crystal	space group	case	expt.	method	calculated bandgap energy [eV]
InB2	P6/mmm	-	-	AM05	0.0
InAl3BAs5	R3m	sheared by +1.5% between the [11-20] and [1-100] axes	-	mBEEF	0.0
V2TiSi2C5	P3m1	+1% biaxial strain in (0001), no Poisson relaxation	-	PBEsol	0.0
La2TiZnAs2O2	P-4m2	-	-	r2SCAN	0.0
CaMgSb2	I4/mmm	-	-	optB88-vdW	0.0
Pb2Si7C	R3m	-	-	HSE06	0.0
Ba3Co	Cmmm	-	-	LDA	0.0
BaTi2O5	Pnma	ε_biax = +1.5% in the (100) plane	unstrained BaTi2O5 (C2): band gap 3.4 eV (single crystal, optical absorption edge)	GW (G0W0@r2SCAN)	4.8
Ge7Si2C3	P3m1	-	-	WC	0.0
Hf2Zr2S7Se	P3m1	+2% uniaxial strain parallel to [0001]	-	HSE12	1.4
As2TeO6	Cmce	-	-	HSE06	1.9
KSnH	P2_1/m	-	-	AM05	0.5
CuCdGe2As4	I-4	ε_biax = -2.4% in the (001) plane	-	PBEsol	0.0
1T-PtS2	-	sheared by +6.75% between the [11-20] and [0001] axes	unstrained PtS2 (P-3m1): band gap 0.95 eV	r2SCAN	0.7
SrMg2Hg6	Immm	-	-	HSE03	0.0
Na2CaHfTe4	P2/m	-	-	r2SCAN+D3(BJ)-ATM	0.5